Q: What does DFT-PBE give for a (010) film of FeB4 (about 8 Å thick, with Ga for the outermost B)?
A: The N(E) within ~0.2 eV of E<sub>F</sub> is 0.238 states/eV per atom, the near-E<sub>F</sub> spin polarization is -6.86 % and the largest atomic spin magnetic moment is 0.717 μB.

Task: estimate the DFT-PBE result for a (110)-oriented film of InP (thickness t ≈ 8 Å).
Answer: N(E) within ~0.2 eV of E<sub>F</sub> 0.332 states/eV per atom

Q: What does DFT-PBE give for a FeB-type TiSi(001) slab in Pnma (d<sub>slab</sub> = 9.9 Å)?
A: The N(E) within ~0.2 eV of E<sub>F</sub> is 0.834 states/eV per atom.

Task: estimate the DFT (r2SCAN) result for a gamma-MoC(11-20) slab (d<sub>slab</sub> = 7.2 Å).
Answer: N(E) within ~0.2 eV of E<sub>F</sub> 0.414 states/eV per atom

Task: estimate the DFT-PBE result for the (10-10) surface of TaN in P-62m (12.0 Å film).
Answer: N(E) within ~0.2 eV of E<sub>F</sub> 0.354 states/eV per atom

Task: estimate the DFT-PBE result for a rutile VO<sub>2</sub>(001) slab (d<sub>slab</sub> = 7.0 Å).
Answer: N(E) within ~0.2 eV of E<sub>F</sub> 0.429 states/eV per atom, near-E<sub>F</sub> spin polarization 96.29 % and largest atomic spin magnetic moment 0.958 μB

Task: estimate the DFT (LDA) result for an Al<sub>2</sub>NiTa(100) slab in I-4m2 (d<sub>slab</sub> = 7.6 Å).
Answer: N(E) within ~0.2 eV of E<sub>F</sub> 0.839 states/eV per atom

Q: What does DFT-PBEsol give for a Bi<sub>2</sub>Ca(001) slab in Cmcm (d<sub>slab</sub> = 4.5 Å) (remark: doubtful)?
A: The N(E) within ~0.2 eV of E<sub>F</sub> is 0.788 states/eV per atom.

Q: What does DFT-PBEsol give for the (110) surface of Tl2WCl6 in Fm-3m (14.2 Å film)?
A: The N(E) within ~0.2 eV of E<sub>F</sub> is 1.220 states/eV per atom.

Task: estimate the DFT-PBEsol result for HfTe<sub>2</sub> in P-3m1.
Answer: N(E) within ~0.2 eV of E<sub>F</sub> 0.263 states/eV per atom and mean Fermi velocity ⟨v<sub>F</sub>⟩ 5.150 10⁵ m/s

Task: estimate the DFT (LDA) result for a 2D slab of As in Cmce (4-layer slab).
Answer: N(E) within ~0.2 eV of E<sub>F</sub> 0.075 states/eV per atom

Experiment gives Co (cubic close-packed (fcc), nanocrystalline, Fm-3m) an ordered moment of 1.8 μB (film, 21.6 nm, for Co, 300 K, SQUID magnetometry).
Task: estimate the DFT-PBEsol result for fcc Co.
Answer: N(E) within ~0.2 eV of E<sub>F</sub> 1.184 states/eV per atom, mean Fermi velocity ⟨v<sub>F</sub>⟩ 3.696 10⁵ m/s, near-E<sub>F</sub> spin polarization -73.36 % and largest atomic spin magnetic moment 1.693 μB

Q: What does revPBE give for the (100) surface of FeNbO4 in Cmmm (13.0 Å film) (remark: not the ground state)?
A: The N(E) within ~0.2 eV of E<sub>F</sub> is 0.367 states/eV per atom, the near-E<sub>F</sub> spin polarization is -66.81 % and the largest atomic spin magnetic moment is 3.818 μB.

Q: What does DFT-PBEsol give for a 2D slab of MoTaS<sub>2</sub>Se<sub>2</sub> in Pm (1-layer slab)?
A: The N(E) within ~0.2 eV of E<sub>F</sub> is 0.595 states/eV per atom.

Q: What does DFT-PBE give for the (11-20) surface of ZrMoN2 in P-6m2 (7.5 Å film)?
A: The N(E) within ~0.2 eV of E<sub>F</sub> is 0.711 states/eV per atom.

Q: What does DFT-PBE give for a Sn<sub>4</sub>Pt(001) slab in Ccce (d<sub>slab</sub> = 13.1 Å)?
A: The N(E) within ~0.2 eV of E<sub>F</sub> is 0.494 states/eV per atom.

Q: What does vdW-DF-cx give for a 2D slab of TaHfSe<sub>4</sub> in P2/m (2-layer slab)?
A: The N(E) within ~0.2 eV of E<sub>F</sub> is 0.384 states/eV per atom.

Q: What does DFT-PBE give for an AlCoAg(110) slab in I4mm (d<sub>slab</sub> = 6.1 Å)?
A: The N(E) within ~0.2 eV of E<sub>F</sub> is 0.947 states/eV per atom.

Task: estimate the DFT-PBE result for the (11-20) surface of LaCu2 in P6/mmm (10.7 Å film).
Answer: N(E) within ~0.2 eV of E<sub>F</sub> 0.838 states/eV per atom

Task: estimate the DFT (LDA) result for the (11-20) surface of MgBi in P-6m2 (3.6 Å film).
Answer: N(E) within ~0.2 eV of E<sub>F</sub> 0.427 states/eV per atom

Task: estimate the DFT (LDA) result for IrMo in P-6m2.
Answer: N(E) within ~0.2 eV of E<sub>F</sub> 0.760 states/eV per atom and mean Fermi velocity ⟨v<sub>F</sub>⟩ 5.906 10⁵ m/s

Task: estimate the DFT (r2SCAN) result for a FeCo(11-20) slab in P-6m2 (d<sub>slab</sub> = 8.7 Å).
Answer: N(E) within ~0.2 eV of E<sub>F</sub> 0.534 states/eV per atom and largest atomic spin magnetic moment 3.147 μB

Q: What does DFT-PBEsol give for a full-Heusler Ga<sub>2</sub>IrLi(110) slab (d<sub>slab</sub> = 4.3 Å)?
A: The N(E) within ~0.2 eV of E<sub>F</sub> is 0.435 states/eV per atom.

Task: estimate the DFT-PBE result for the (110) surface of Fe2CoNi in P4/mmm (7.2 Å film).
Answer: N(E) within ~0.2 eV of E<sub>F</sub> 1.163 states/eV per atom, near-E<sub>F</sub> spin polarization -69.69 % and largest atomic spin magnetic moment 2.919 μB